Crystal & Symmetry & System & lab value & Theory & Remark & Result \\
\hline
fcc Ni & - & starting from orthorhombic Fmmm & density = 8.8 g/cm³ (fcc, 298 K), a = 3.524 Å (fcc, 298 K, 99.99% Ni) & GGA-PBE & - & density 8.950 g/cm³; mean distance to the nearest neighbour 2.488 Å; lattice constant a 3.518 Å; shortest distance from Ni to another atom 2.488 Å \\
trigonal TaSiC2 & P3m1, #156 & -0.5% (0001) biaxial strain & - & GGA-PBE & - & lattice constant a 3.205 Å; lattice constant c 16.61 Å; density 7.855 g/cm³; mean distance to the nearest neighbour 1.967 Å; shortest distance from Ta to its first shell of neighbours 2.044 Å; longest distance from Ta to its first shell of neighbours 2.169 Å \\
monoclinic ordered Al0.75Ga0.25P & Cm, #8 & +3.6% strain along the [010] axis, no transverse cell relaxation & - & GGA-PBEsol & - & theoretical smallest direct gap 1.348 eV \\
hexagonal NiSi & P63/mmc, #194 & starting prototype: NiAs & - & GGA-PBEsol & - & density of states within about 0.2 eV of the Fermi level 0.444 states/eV per atom; mean Fermi velocity 7.081 10⁵ m/s \\
tetragonal BAlP2 & P-4m2, #115 & under +4.5% shear between [110] and [001] & - & GGA-PBEsol & - & mean distance to the nearest neighbour 2.096 Å; shortest distance from Al to its first shell of neighbours 2.301 Å; longest distance from Al to its first shell of neighbours 2.331 Å \\
willemite-II Si3N4 & - & - & Si3N4 (P63): formation enthalpy = -828 kJ/mol, or -1.226 eV/atom (powder, 298.15 K, fluorine combustion calorimetry) & PBE+D4 & doubtful: it includes the strain energy of another functional's geometry & formation energy -1.14 eV/atom \\
wurtzite SiC & - & at 12 GPa, starting from the wurtzite structure & - & PW91 & doubtful: it includes the strain energy of another functional's geometry & enthalpy relative to the P63mc (form 1) structure 4.07 meV/atom \\
ordered Mo0.25W0.75S2 & - & sheet & - & GGA-PBE & doubtful & hole mass (harmonic mean over directions) 0.439 m_e \\
trigonal ZrMoN2 & P-3m1, #164 & - & - & SevenNet-l3i5 (machine-learned potential) & - & bulk modulus 334 GPa \\
GeZrO4 & Pmmn & - & - & r2SCAN meta-GGA & doubtful: it includes the strain energy of another functional's geometry & formation energy -2.54 eV/atom \\
rhombohedral ordered Ga0.8Al0.2P0.4As0.6 & R3m, #160 & -1% (0001) biaxial strain & - & DFT-LDA & - & hole mass (harmonic mean over directions) 0.164 m_e; energy relative to the unstrained cell 2.582 meV/atom; mean in-plane stress, positive in tension -1.897 GPa \\
cubic W6Fe6C & Fd-3m, #227 & - & volume = 12.56 Å³/atom (diffraction) & GGA-PBE & - & volume 12.5 Å³/atom \\
HfTa4NbC6 & P3m1 & +1.2% uniaxial strain along [11-20] & - & GGA-PBEsol & - & mean transverse strain -0.288 % \\
orthorhombic AlBN2 & Pmmn, #59 & - & - & rev-vdW-DF2 & - & lowest optical phonon at the zone centre (negative if imaginary) -330.8 cm⁻¹ \\
hexagonal B2NAs & P-6m2, #187 & - & - & HSE06 hybrid DFT & - & theoretical smallest direct gap 0.791 eV \\
tetragonal CaSnS3 & P4mm, #99 & lattice fixed to that of CaTiS3 & - & GGA-PBE & - & density of states within about 0.2 eV of the Fermi level 0.141 states/eV per atom \\
Pt4Ni4Ge3Sn5 & Pm & - & - & revTPSS & doubtful: it includes the strain energy of another functional's geometry & formation energy -0.44 eV/atom \\
tetragonal SrGeTi2O6 & P4mm, #99 & - & - & GW (G0W0@PBE) & - & theoretical smallest direct gap 4.094 eV \\
hexagonal MoReS4 & P-6m2, #187 & pressure: 2 GPa & - & rev-vdW-DF2 & - & lattice constant a 3.140 Å; lattice constant c 11.92 Å; density 6.696 g/cm³; mean distance to the nearest neighbour 2.403 Å \\
orthorhombic P2Se5 & Fdd2, #43 & +2.4% biaxial strain parallel to (100), zero out-of-plane strain & - & optB88-vdW & - & theoretical band gap 0.27 eV \\
rhombohedral BaTiO3 & - & +3% (0001) biaxial strain & - & GGA-PBE & - & mean in-plane stress, positive in tension 6.839 GPa \\
monoclinic Ta5SbAs3 & Cm, #8 & - & - & GGA-PBEsol & - & volume 18.5 Å³/atom \\
cubic TaCo2Ag & Fm-3m, #225 & - & - & SCAN & - & mean Fermi velocity 3.078 10⁵ m/s \\
cubic Ba2FeNbO6 & Fm-3m, #225 & - & - & SCAN & - & largest spin moment on one atom 4.130 μB \\